Simulation summary

1. Mg4IrCuSn2 intermetallic (space group P-6m2): PBEsol volume 19.1 Å³/atom
2. tantalum ruthenium silicide (TaRu5Si4) (space group P4/mmm): HSE06 volume 12.8 Å³/atom
3. AsTaO4 (space group Cm): r²SCAN+D3(BJ)-ATM volume 14.0 Å³/atom
4. Cu3VS3Se (space group R3m): PBEsol volume 19.3 Å³/atom
5. P (space group Amm2): rev-vdW-DF2 volume 20.8 Å³/atom; vs observed: P (Cmce): volume = 19.03 Å³/atom (293 K, diffraction)
6. lead germanide (Pb3Ge5) (space group Pmm2): PBEsol volume 29.1 Å³/atom
7. orthorhombic PtGe: PET-OMat-S (machine-learned potential) volume 16.8 Å³/atom; vs observed: volume = 16.08 Å³/atom (diffraction)
8. manganese iridium telluride (MnIrTe) (space group F-43m): PBEsol volume 18.9 Å³/atom
9. copper aluminum nickel oxide (Cu3Al2NiO6) (space group C2/m): HSE06 volume 10.3 Å³/atom
10. beryllium zinc selenide (BeZnSe2) (space group P-4m2), uniaxial strain ε = -1% along [001]: r2SCAN volume 19.8 Å³/atom
11. LuScSe2O6F2 (space group Pm): PBEsol volume 15.0 Å³/atom
12. Cs4AuI2Cl (space group P2/m): MACE-MPA-0+D3(BJ) (machine-learned potential) volume 48.9 Å³/atom
13. Ta2Co intermetallic (space group I4/mcm), under biaxial strain of -2% in the (001) plane: r2SCAN volume 14.9 Å³/atom; vs observed: unstrained Ta2Co (I4/mcm): volume = 15.49 Å³/atom (diffraction)
14. HfNbWC2 (space group R3m): r2SCAN volume 13.0 Å³/atom
15. In2Al3P4As (space group R3m): HSE06 volume 23.0 Å³/atom
16. In3AlPSb3 (space group R3m): r2SCAN volume 31.2 Å³/atom
17. LiNbO3-type ZnGeO3, uniaxial strain ε = +1% along [11-20]: PBEsol volume 9.6 Å³/atom
18. MgTi2Au3 intermetallic (space group P4/mmm): r2SCAN volume 17.1 Å³/atom
19. TiGe3C4 (space group P3m1): LDA volume 11.9 Å³/atom
20. In2Ga2Se3Te (space group Cm), under biaxial strain of -1% in the (100) plane: SevenNet-0+D3(BJ) (machine-learned potential) volume 28.1 Å³/atom
21. barium strontium telluride (Ba2SrTe3) (space group P-3m1): r2SCAN volume 41.9 Å³/atom
22. CdAu2Al intermetallic (space group P4/mmm): r²SCAN+SOC volume 17.3 Å³/atom
23. SrZnF4 (space group I41/a): vdW-DF2 volume 15.5 Å³/atom; vs observed: volume = 14.42 Å³/atom (diffraction)
24. cubic antiperovskite PdCu3N: PBEsol volume 11.1 Å³/atom